Computed values

Compound  Space group  Case  Theory  Result  experimental value
rock-salt AlN  -  on the lattice of TiN  DFT (LDA)  polycrystalline shear modulus in the Voigt-Reuss-Hill approximation 153.1 GPa; isotropic Young's modulus in the Voigt–Reuss–Hill (VRH) scheme 347.6 GPa; elastic stiffness constant C11 238.2 GPa; elastic stiffness constant C12 119.0 GPa; elastic stiffness constant C44 282.2 GPa  unstrained AlN (P63mc): shear modulus 130 GPa (polycrystal, ultrasonic), Young's modulus 330 GPa (substrate ceramic)
HfLu₂SiO₇  Cm, no. 8  -  DFT-PBE  cell volume per atom 14 A^3/atom  -
TiSnPb₂O₆  P4/mmm, no. 123  at 6 GPa  DFT-PBE  cell volume per atom 13 A^3/atom  -
ordered Sr₀.₂₅Ca₀.₇₅Si₂  C222, no. 21  -3.6% uniaxial strain along [010], other dimensions held  DFT-r2SCAN  electronic DOS in a window of about ±0.4 eV centered on the Fermi energy 0.266 states/eV per atom; E(ε) − E(0) 15.76 meV per atom; tension-positive uniaxial stress -7.028 GPa  -
HfTeSe  P-3m1  +0.75% shear strain between [1-100] and [11-20]  PBE+D3(BJ)  electronic DOS in a window of about ±0.4 eV centered on the Fermi energy 0.236 states/eV per atom; E(ε) − E(0) 0.196 meV per atom; shearing stress (τ) 0.315 GPa  -
ordered In₀.₄Al₀.₆P₀.₄As₀.₆  R3m, no. 160  -  DFT-r2SCAN  length of lattice vector a 4.075 Å; c lattice constant 50.07 Å; crystallographic density Dx 4.132 g/cm³; mean NN distance 2.462 Å; minimum first-shell coordination distance d_min of As 2.440 Å; longest As bond length in the first coordination shell 2.642 Å  -
SnHfS₄  -  two-dimensional crystal  DFT-PBE  electron affinity (EA) 6.3 eV  -
Mo3Mn3IrPt  Pm  -  vdW-DF-C09  electronic DOS in a window of about ±0.2 eV centered on the Fermi energy 1.160 states/eV per atom  -